Computed values

Sb2SeTe2 (C2/m, #12) was studied in PBEsol, where its lattice parameter a equals 19.83 Å, its unit-cell edge length b equals 4.188 Å, its c lattice constant equals 7.241 Å, its density equals 6.442 g/cc, its average nearest-neighbor distance equals 2.894 Å and its conventional unit cell angle β equals 97.97 deg.
Within r²SCAN, Co substituting for Cu in Al2Cu (P-3m1) (1 in 9) is found to have a lattice parameter a of 2.813 Å, a c lattice constant of 6.171 Å, an average of the 12 shortest interatomic distances from the doping site of 2.653 Å and a per-atom volume change ΔV/V_0 of -1.217 %.
Within PBEsol, In substituting for Sb in La4Sb3 (I-43d) (1 in 12) is found to have a lattice parameter a of 9.580 Å, an average of the 8 shortest interatomic distances from the doping site of 3.346 Å and a per-atom volume change ΔV/V_0 of 0.287 %.
Sc on the Zr site in C15 ZrV2 (Fd-3m, #227) (site fraction 1/8) was studied in r²SCAN, where its lattice parameter a equals 7.363 Å, its average of the 16 shortest interatomic distances from the doping site equals 3.161 Å and its per-atom volume change ΔV/V_0 equals 1.107 %.
Within r²SCAN, Zn on the Au site (8-fold site) in Ni3Au3Sn2 (R-3m, #166) (Zn doping level: 16.7%) is found to have a lattice parameter a of 4.298 Å, a c lattice constant of 23.81 Å, an average of the 8 shortest interatomic distances from the doping site of 2.628 Å and a per-atom volume change ΔV/V_0 of -2.192 %.
A (100) film of ScIn3Te4 (about 8 Å thick) was studied in LDA, where its lattice parameter a equals 6.896 Å, its unit-cell edge length b equals 8.217 Å, its average nearest-neighbor distance equals 2.911 Å and its thickness d from the bottommost to the topmost atom equals 7.201 Å.
In the lab, Fe2VSe4 (C2/m) shows b = 3.52 Å (X-ray diffraction, on the paper's own axes). Within rev-vdW-DF2, Fe2VSe4 (C2/m, #12) is found to have a lattice parameter a of 12.66 Å, a unit-cell edge length b of 3.321 Å, a c lattice constant of 6.754 Å, a density of 6.118 g/cc, an average nearest-neighbor distance of 2.457 Å and a conventional unit cell angle β of 113.8 deg.
Within PBE, Mg on the Ga site (site 2 of 2) in InGa2Al3Sb6 (P3m1, #156) (site fraction 1/6) is found to have a lattice parameter a of 4.458 Å, a c lattice constant of 21.83 Å, an average of the 4 shortest interatomic distances from the doping site of 2.799 Å and a per-atom volume change ΔV/V_0 of 0.341 %.
Ge substituting for Si (next to 6 Co, 1 Ru and 6 Si) in Co3RuSi4 (R3) (1 in 16) was studied in PBEsol, where its lattice parameter a equals 6.327 Å, its c lattice constant equals 7.829 Å, its average of the 13 shortest interatomic distances from the doping site equals 2.614 Å and its per-atom volume change ΔV/V_0 equals 0.705 %.
GeBi2Se2Te2 (R3m, #160) was studied in rev-vdW-DF2, where its lattice parameter a equals 4.235 Å and its c lattice constant equals 40.36 Å.
Heusler TiRu2Al (Fm-3m) was studied in LDA, where its lattice parameter a equals 5.984 Å.
Experiment gives Zr2Ir (I4/mcm) a = 6.51, c = 5.62 Å (C16). Zr2Ir (I4/mcm, #140) was studied in r²SCAN, where its lattice parameter a equals 6.504 Å and its c lattice constant equals 5.787 Å.
Within PBEsol, Ni4AlAs3 (P-6m2, #187) is found to have a lattice parameter a of 3.610 Å and a c lattice constant of 9.759 Å.
Within r²SCAN, In substituting for Mg in Mg2ZnO3 (P-3m1) (1 in 8) is found to have a lattice parameter a of 3.049 Å, a c lattice constant of 7.440 Å, an average of the 6 shortest interatomic distances from the doping site of 2.211 Å and a per-atom volume change ΔV/V_0 of 5.830 %.
CuPt-ordered InGaSb2 (R3m) was studied in PBE, where its lattice parameter a equals 4.556 Å, its c lattice constant equals 22.25 Å, its density equals 5.333 g/cc, its average nearest-neighbor distance equals 2.741 Å and its average nearest-neighbor distance around Sb (CN = 4) equals 2.788 Å.
Ga on the Co site in MoCoAl10 (R-3, #148) (site fraction 1/4) was studied in LDA, where its lattice parameter a equals 4.868 Å, its c lattice constant equals 25.92 Å, its average of the 12 shortest interatomic distances from the doping site equals 2.794 Å and its per-atom volume change ΔV/V_0 equals 1.727 %.
Experimentally, GaAs (zincblende, F-43m) has a density of 5.32 g/cm³ (300 K). Within LDA, SC16 GaAs (Pa-3) is found to have a lattice parameter a of 6.889 Å, a density of 5.876 g/cc, an average nearest-neighbor distance of 2.417 Å and a minimum nearest-neighbour distance of 2.417 Å.
Measurements on MgIn2Se4 (R-3m) find a = 4.03, c = 39.7 Å. Within rev-vdW-DF2, MgIn2Se4 (R-3m, #166) is found to have a lattice parameter a of 4.098 Å, a c lattice constant of 39.86 Å, a density of 4.898 g/cc, an average nearest-neighbor distance of 2.597 Å and a mean interlayer distance of 13.29 Å.
Within r²SCAN, LaBC (I4mm, #107) is found to have a lattice parameter a of 4.066 Å, a c lattice constant of 6.899 Å, a density of 4.709 g/cc, an average nearest-neighbor distance of 1.801 Å and a minimum nearest-neighbour distance of 1.384 Å.
Within PBEsol, P on the As site in Cu2As (P4/nmm, #129) (P doping level: 25%) is found to have a lattice parameter a of 3.719 Å, a c lattice constant of 5.825 Å, an average of the 9 shortest interatomic distances from the doping site of 2.512 Å and a per-atom volume change ΔV/V_0 of -2.190 %.
Pt2Bi3Sb (R-3, #148) was studied in PBEsol, where its lattice parameter a equals 9.285 Å and its c lattice constant equals 11.85 Å.
InGaAlAs3 (P1, #1) was studied in PBEsol, where its lattice parameter a equals 4.111 Å, its unit-cell edge length b equals 7.108 Å and its c lattice constant equals 10.88 Å.
LiYAlSi2 (Imm2) was studied in PBE, where its lattice parameter a equals 4.029 Å, its unit-cell edge length b equals 5.554 Å and its c lattice constant equals 8.560 Å.
Within PBE, a freestanding sheet of ordered In0.5Al0.25Ga0.25Se0.5Te0.5 is found to have a lattice parameter a of 4.078 Å, an average nearest-neighbor distance of 2.638 Å, a thickness d from the bottommost to the topmost atom of 5.240 Å, an average nearest-neighbor distance around Ga (CN = 4) of 2.626 Å and an average nearest-neighbor distance around Al (CN = 4) of 2.572 Å.